Task: estimate the r2SCAN+U fit to orders result for Ca2Mn3O8 (C2/m) (transition: Curie).
Answer: Curie-Weiss temperature by the fit to orders 32 K, magnon bandwidth by the fit to orders 13 meV and spin-wave stiffness by the fit to orders 4 meV Å²
Experimentally, it has a Curie-Weiss temperature of -150.5 K (by magnetic susceptibility, on a polycrystal).

Task: estimate the G0W0 from r2SCAN result for rock-salt MnO (Fm$\bar{3}$m).
Answer: least direct gap within one spin by G0W0 from r2SCAN 3.27 eV, splitting of the conduction edge between the spins by G0W0 from r2SCAN 0.00 eV, band gap by G0W0 from r2SCAN 2.81 eV and splitting of the valence edge between the spins by G0W0 from r2SCAN 0.00 eV
Experimentally, it has a band gap of 3.6 eV (298 K).